## Ru2O2I3Br (C2)
rev-vdW-DF2 results
volume: 23.4 Å³ per atom

## C₆H₂B₂Cl₂S₄ (P1̄, triclinic), pressurized to 2 GPa
r2SCAN+D3(BJ) results
volume: 15.1 Å³ per atom

## FeIr₄Si₂ (R3̄m, rhombohedral)
DFT (LDA) results
volume: 13.4 Å³ per atom

## Al₇As₃Sb₄ (R3m, rhombohedral)
SevenNet-l3i5 (machine-learned potential) results
volume: 27.3 Å³ per atom

## Nb₃Co₈Zn (P3m1, trigonal)
HISS results
remark: doubtful: it relaxed to a cell whose proportions differ from the given one's by over 8%
volume: 13.6 Å³ per atom

## cubic perovskite KYbF3 (Pm-3m)
r2SCAN+rVV10 results
volume: 16.0 Å³ per atom

## NbS (P6̄m2, hexagonal), +2.25% (0001) biaxial strain
DFT-r2SCAN results
volume: 16.1 Å³ per atom
measured: unstrained NbS (P-6m2): volume 15.55 Å³/atom (diffraction)

## Ga2SSe2 (P-3m1)
rev-vdW-DF2 results
volume: 21.4 Å³ per atom

## MgCdY₆Al₄ (P4/mmm, tetragonal)
HSE12 results
volume: 24.3 Å³ per atom

## LiLa₂FeO₆ (R3̄, rhombohedral), uniaxial [0001] strain of -1.5%
DFT-HSE06 results
remark: not the ground state
volume: 11.1 Å³ per atom

## ordered SnS₀.₂Te₀.₈ (R3̄m, rhombohedral), pressurized to 4 GPa
N12 results
volume: 27.5 Å³ per atom

## C₂H₄O₂SSe (Pc, monoclinic), pressurized to 3 GPa
rVV10 results
volume: 10.3 Å³ per atom
measured: C2H4O2SSe (Pc) at ambient pressure: volume 11.87 Å³/atom (173 K, diffraction)

## Cd₂Hg₂ZnSe₅ (I4̄m2, tetragonal), uniaxial [001] strain of +2%
DFT-PBEsol results
volume: 27.4 Å³ per atom

## Zr₂CrWTa₄C₈ (P1̄, triclinic)
DFT-r2SCAN results
volume: 11.3 Å³ per atom

## Au₂CuIn₄ (C2/m, monoclinic), pressurized to 1 GPa
DFT-r2SCAN results
volume: 20.8 Å³ per atom

## ordered In₀.₄Ga₀.₆N (R3m, rhombohedral), uniaxial [112̄0] strain of +0.5%
DFT-r2SCAN results
volume: 13.1 Å³ per atom

## Ag2ZnSiS2Te2 (C2)
PET-MAD-S 1.6 (machine-learned potential) results
volume: 24.8 Å³ per atom

## PbB2HfO6 (R-3)
DFT-PBEsol results
volume: 12.1 Å³ per atom

## MgCuSb (P6₃/mmc, hexagonal)
DFT-r2SCAN results
volume: 20.4 Å³ per atom
measured: MgCuSb (F-43m): volume 19.55 Å³/atom (diffraction)

## RuAl₂ (Fddd, orthorhombic)
vdW-DF2 results
volume: 14.7 Å³ per atom

## HfTiGe (P4/nmm)
DFT-PBEsol results
volume: 17.2 Å³ per atom

## Mn₃Si (Pm3̄n, cubic), pressurized to 6 GPa
DFT-HSE06 results
remark: doubtful: the cell isn't fully relaxed
volume: 11.3 Å³ per atom
measured: Mn3Si (Fm-3m) at ambient pressure: volume 11.71 Å³/atom (diffraction)

## K₂ZrTiO₆ (Cm, monoclinic), uniaxial [100] strain of -0.8%
PET-OMAD-S (machine-learned potential) results
volume: 13.1 Å³ per atom

## CoAuCu4Sn6 (P-3m1)
DFT-r2SCAN results
volume: 18.9 Å³ per atom